{"compound": "CoNiSi2", "space_group": "#25", "method": "PET-OMat-S (machine-learned potential)", "volume [Å³/atom]": 11.4}
{"compound": "Li4GeO4 (lithium orthogermanate)", "space_group": "#63", "experiment": "volume 9.60 Å³/atom (diffraction)", "method": "MACE-MPA-0 (machine-learned potential)", "volume [Å³/atom]": 10.1}
{"compound": "HfSiO4 (hafnium orthosilicate)", "space_group": "#119", "experiment": "HfSiO4 (I41/amd): volume 10.73 Å³/atom (diffraction)", "method": "GGA-PBE", "volume [Å³/atom]": 11.5}
{"compound": "GeO4Si", "space_group": "#14", "method": "GGA-PBE", "volume [Å³/atom]": 8.2}